In experiments on unstrained Ni2MnSn (Fm-3m), the saturation moment per atom is 0.97 μB (low-temperature magnetization). Heusler Ni2MnSn (space group Fm-3m) (-2.25% biaxial strain in the (111) plane) was studied in PBE, where its net magnetic moment equals 1.01 μB per atom.
As measured, unstrained GeO2 (rutile, P42/mnm) has a band gap of 4.68 eV (10 K, optical absorption). Within revPBE, ideal β-cristobalite germanium dioxide (on the lattice of TiO2) is found to have a calculated band gap of 0.39 eV.
Within PBE, tetragonal KScNb2O6 (space group P4/mmm) (at 20 GPa) is found to have a volume of 11.7 Å³ per atom.
Within r2SCAN, PbCdSSe (space group P3m1) (-0.5% uniaxial strain along [11-20]) is found to have a calculated smallest direct gap of 1.236 eV.
monoclinic FeNiP (space group Pm) (-2% biaxial strain in the (010) plane) was studied in PBEsol (remark: doubtful), where its density of states within about 0.2 eV of the Fermi level equals 0.433 states/eV per atom and its spin polarisation near the Fermi level equals -56.46 %.
tetragonal MgTiCo6C2 (space group P4/mmm) (-1% uniaxial strain along [100]) was studied in PBEsol, where its energy relative to the unstrained cell equals 1.315 meV/atom and its uniaxial stress, positive in tension equals -4.081 GPa.
A sheet of In3AlGa2Se6 was studied in GLLB-SC, where its hole mass (harmonic mean over directions) equals 0.358 m_e.
In experiments on Ag2S (low-temperature monoclinic, P21/c), the band gap is 1.0 eV (298 K). Within WC, monoclinic silver sulfide (space group P21/m) is found to have a calculated band gap of 0.94 eV.
When unstrained AlSb (phase not stated) is measured, the smallest direct gap is 2.38 eV (25 K). wurtzite AlSb (space group P63mc) (-4.5% biaxial strain in the (0001) plane, other dimensions held) was studied in GW (G0W0 from PBEsol), where its calculated smallest direct gap equals 2.218 eV.
cubic ordered Cd0.25Zn0.75Te (space group P-43m) was studied in PBEsol, where its hole mass (harmonic mean over directions) equals 0.175 m_e, its shear modulus (Hill average) equals 20.64 GPa, its Young's modulus (Hill average) equals 54.10 GPa, its elastic constant C11 equals 65.44 GPa and its elastic constant C12 equals 38.68 GPa.
alpha-lead(II) oxide (space group P4/nmm) (+0.75% biaxial strain in the (001) plane) was studied in rev-vdW-DF2 (remark: doubtful), where its hole mass (harmonic mean over directions) equals 2.590 m_e.
orthorhombic ordered Mg0.4Zn0.6O (space group Imm2) (-2.25% biaxial strain in the (001) plane, other dimensions held) was studied in LDA, where its mean electron effective mass equals 0.26 electron masses.